DFT results

When tetragonal Mg$_2$SnSiAs$_4$ in I$\bar{4}$, No. 82 is calculated with TASK, the theoretical E$_g$ (direct) is 2.298 eV.
When orthorhombic Ta$_2$O$_5$ in Cmmm, No. 65 (under biaxial strain of +1.6% in the (010) plane) is calculated with PBEsol, the theoretical E$_g$ (direct) is 2.571 eV. In experiments on unstrained Ta2O5 (Amm2), the band gap is 4.0 eV (powder, diffuse reflectance).
We ran SCAN on monoclinic ordered Sn$_{0.125}$Si$_{0.875}$ in Cm, No. 8 (under biaxial strain of +1.6% in the (001) plane) and found that its theoretical E$_g$ (direct) is 0.755 eV.
We ran HSE06 on monoclinic Ag$_2$ZnGeSeTe$_3$ in Cm, No. 8 (in the unit cell of Ag$_2$CdGeSeTe$_3$) (remark: doubtful) and found that its theoretical E$_g$ (direct) is 0.290 eV.
We ran BEEF-vdW on orthorhombic AuS$_2$Br in C222$_1$, No. 20 and found that its theoretical E$_g$ (direct) is 1.073 eV.
We ran HSE06 on rhombohedral In$_3$Al$_4$P$_4$As$_3$ in R3m, No. 160 (in the unit cell of In$_3$Ga$_4$P$_4$As$_3$) and found that its theoretical E$_g$ (direct) is 1.704 eV.
When chalcopyrite MgSiAs$_2$ in I$\bar{4}$2d, No. 122 is calculated with PBE0, the theoretical E$_g$ (direct) is 2.465 eV. As measured, MgSiAs2 (I-42d) has a band gap of 1.83 eV.
We ran LDA on orthorhombic Cu$_2$ZnSiSe$_2$Te$_2$ in Fmm2, No. 42 (remark: doubtful: the gap is so narrow that the bands may be crossed or inverted) and found that its theoretical E$_g$ (direct) is 0.149 eV.
When rhombohedral ordered PbS$_{0.6}$Se$_{0.4}$ in R$\bar{3}$m, No. 166 (-3% uniaxial strain parallel to [0001]) is calculated with CAM-B3LYP, the theoretical E$_g$ (direct) is 3.138 eV, the strain-induced change in total energy is 4.668 meV atom⁻¹ and the uniaxial stress (tension positive) is -1.704 GPa.
When tetragonal LaYCu$_2$O$_2$Te$_2$ in P4mm, No. 99 is calculated with DD-PBE0, the theoretical E$_g$ (direct) is 2.280 eV.
When pyrochlore Lu2Ti2O7 in Fd-3m (-0.5% uniaxial strain along [001]) is calculated with LDA, the theoretical E$_g$ (direct) is 2.499 eV.
When rhombohedral Ga$_7$P$_3$As$_2$Sb$_2$ in R3m, No. 160 ([11$\bar{2}$0], [0001] shear strain component = +3.6%) is calculated with HSE06, the theoretical E$_g$ (direct) is 0.308 eV, the strain-induced change in total energy is 3.857 meV atom⁻¹ and the shear stress is 1.463 GPa.